DFT results

Mg2ZrVS6 (R3, No. 146) | PET-OMat-S (machine-learned potential) | Voigt–Reuss–Hill shear modulus: 27.20 GPa | Young's modulus E in the Hill approximation: 72.37 GPa | elastic constant C11: 113.1 GPa | elastic constant C12: 55.81 GPa | elastic constant C13: 49.24 GPa | elastic constant C33: 106.7 GPa
Fe3Co2Pt (P-3m1, No. 164) | EAM (force field) | Voigt–Reuss–Hill shear modulus: 80.38 GPa | Young's modulus E in the Hill approximation: 215.9 GPa | elastic constant C11: 377.2 GPa | elastic constant C12: 170.7 GPa | elastic constant C13: 139.5 GPa | elastic constant C33: 404.8 GPa
ordered RuGe0.5Si0.5 (Pmn21, No. 31) | PET-OMat-S (machine-learned potential) | Voigt–Reuss–Hill shear modulus: 91.13 GPa | Young's modulus E in the Hill approximation: 236.6 GPa
In2CuSn (P21/m, No. 11) | PET-MAD-S 1.6 (machine-learned potential) | Voigt–Reuss–Hill shear modulus: 11.55 GPa | Young's modulus E in the Hill approximation: 32.17 GPa
NbP (I41md) | r²SCAN | Voigt–Reuss–Hill shear modulus: 113.6 GPa | Young's modulus E in the Hill approximation: 285.3 GPa | elastic constant C11: 342.3 GPa | elastic constant C12: 152.2 GPa | elastic constant C13: 125.9 GPa | elastic constant C33: 277.1 GPa [experiment: C11 350 GPa (tetragonal non-centrosymmetric, single crystal, 77 K, ultrasound pulse-echo), C33 270 GPa (tetragonal non-centrosymmetric, single crystal, 77 K, ultrasound pulse-echo)]
ordered Ga0.5Al0.5As (P-4m2, No. 115) | AM05 | Voigt–Reuss–Hill shear modulus: 42.09 GPa | Young's modulus E in the Hill approximation: 105.1 GPa
CrMnPSb (P3m1, No. 156) | PET-OMat-S (machine-learned potential) | Voigt–Reuss–Hill shear modulus: 38.62 GPa | Young's modulus E in the Hill approximation: 94.18 GPa | elastic constant C11: 76.61 GPa | elastic constant C12: 28.12 GPa | elastic constant C13: 55.98 GPa | elastic constant C33: 104.8 GPa
Ta2Nb3CN4 (Cm) | PET-MAD-S 1.6 (machine-learned potential) | Voigt–Reuss–Hill shear modulus: 207.6 GPa | Young's modulus E in the Hill approximation: 493.1 GPa
GaSc3N4 (P-43m) | GGA-PBE | Voigt–Reuss–Hill shear modulus: 46.61 GPa | Young's modulus E in the Hill approximation: 126.1 GPa | elastic constant C11: 176.8 GPa | elastic constant C12: 124.9 GPa | elastic constant C44: 68.94 GPa
ordered Cd0.25Hg0.25Zn0.5S (P3m1, No. 156) | PET-OMAD-S (machine-learned potential) | Voigt–Reuss–Hill shear modulus: 22.36 GPa | Young's modulus E in the Hill approximation: 60.23 GPa | elastic constant C11: 90.75 GPa | elastic constant C12: 49.69 GPa | elastic constant C13: 47.25 GPa | elastic constant C33: 124.8 GPa
PdAg3Au2Sn2 (Pm) | PET-OMat-S (machine-learned potential) | Voigt–Reuss–Hill shear modulus: 18.83 GPa | Young's modulus E in the Hill approximation: 52.77 GPa
GeSSe (P3m1, No. 156) | DFT-LDA | Voigt–Reuss–Hill shear modulus: 16.25 GPa | Young's modulus E in the Hill approximation: 42.97 GPa | elastic constant C11: 100.5 GPa | elastic constant C12: 54.73 GPa | elastic constant C13: 25.71 GPa | elastic constant C33: 31.85 GPa
ZnCd3Se4 (P-43m) | GGA-PBEsol | Voigt–Reuss–Hill shear modulus: 18.07 GPa | Young's modulus E in the Hill approximation: 48.89 GPa | elastic constant C11: 69.81 GPa | elastic constant C12: 48.28 GPa | elastic constant C44: 25.56 GPa
BaHfAu4Al4 (P4mm, No. 99) | PET-OMat-S (machine-learned potential) | Voigt–Reuss–Hill shear modulus: 20.99 GPa | Young's modulus E in the Hill approximation: 57.97 GPa | elastic constant C11: 117.4 GPa | elastic constant C12: 56.29 GPa | elastic constant C13: 71.40 GPa | elastic constant C33: 97.15 GPa
PtIr2NiSi4 (Pm, No. 6) | PET-OMat-S (machine-learned potential) | Voigt–Reuss–Hill shear modulus: 82.48 GPa | Young's modulus E in the Hill approximation: 215.9 GPa
MgPbSn2O6 (R3, No. 146) | MACE-MPA-0 (machine-learned potential) | Voigt–Reuss–Hill shear modulus: 46.54 GPa | Young's modulus E in the Hill approximation: 122.1 GPa | elastic constant C11: 226.8 GPa | elastic constant C12: 109.7 GPa | elastic constant C13: 56.79 GPa | elastic constant C33: 133.2 GPa
CsYCr2O6 (P4/mmm) | PET-OMat-S (machine-learned potential) | Voigt–Reuss–Hill shear modulus: 56.53 GPa | Young's modulus E in the Hill approximation: 149.0 GPa | elastic constant C11: 171.2 GPa | elastic constant C12: 142.9 GPa | elastic constant C13: 81.12 GPa | elastic constant C33: 280.1 GPa
In6N5As (Cm, No. 8) | PET-MAD-S 1.6 (machine-learned potential) | Voigt–Reuss–Hill shear modulus: 43.92 GPa | Young's modulus E in the Hill approximation: 116.8 GPa | Voigt-Reuss-Hill Poisson ratio ν_VRH: 0.330 | Vickers hardness (empirical model): 6.632 GPa | aggregate compressional wave velocity VP: 5.096 km/s | polycrystalline shear wave velocity: 2.566 km/s
TaNb5CN5 (P3m1, No. 156) | PET-OMAD-S (machine-learned potential) | Voigt–Reuss–Hill shear modulus: 132.1 GPa | Young's modulus E in the Hill approximation: 343.5 GPa | elastic constant C11: 432.7 GPa | elastic constant C12: 176.3 GPa | elastic constant C13: 233.1 GPa | elastic constant C33: 428.3 GPa
W15Co (Pm-3m) | EAM (force field) | Voigt–Reuss–Hill shear modulus: 147.8 GPa | Young's modulus E in the Hill approximation: 378.5 GPa | elastic constant C11: 473.6 GPa | elastic constant C12: 194.1 GPa | elastic constant C44: 153.4 GPa
VFe5Co4 (P4/mmm, No. 123) | PET-OMat-S (machine-learned potential) | Voigt–Reuss–Hill shear modulus: 73.06 GPa | Young's modulus E in the Hill approximation: 192.3 GPa | elastic constant C11: 226.6 GPa | elastic constant C12: 151.6 GPa | elastic constant C13: 144.5 GPa | elastic constant C33: 233.4 GPa
PbTiO3 (Pm-3m, No. 221), in the PbZrO3 lattice | GGA-PBE | Voigt–Reuss–Hill shear modulus: 49.66 GPa | Young's modulus E in the Hill approximation: 122.5 GPa | elastic constant C11: 113.1 GPa | elastic constant C12: 58.14 GPa | elastic constant C44: 73.75 GPa [experiment: unstrained PbTiO3 (P4mm): Young's modulus 81 GPa (298 K); unstrained PbTiO3 (cubic paraelectric, Pm-3m): C11 234 GPa (783 K), C44 62 GPa (783 K)]
TiCoMoAl (F-43m) | PET-OMat-S (machine-learned potential) | Voigt–Reuss–Hill shear modulus: 35.42 GPa | Young's modulus E in the Hill approximation: 98.71 GPa | elastic constant C11: 182.0 GPa | elastic constant C12: 140.8 GPa | elastic constant C44: 50.84 GPa | Voigt-Reuss-Hill Poisson ratio ν_VRH: 0.394
CuCdZn2O4 (Pm, No. 6) | MACE-MPA-0 (machine-learned potential) | Voigt–Reuss–Hill shear modulus: 25.56 GPa | Young's modulus E in the Hill approximation: 71.23 GPa | Voigt-Reuss-Hill Poisson ratio ν_VRH: 0.394 | aggregate compressional wave velocity VP: 5.011 km/s | polycrystalline shear wave velocity: 2.098 km/s | θD^el: 298.5 K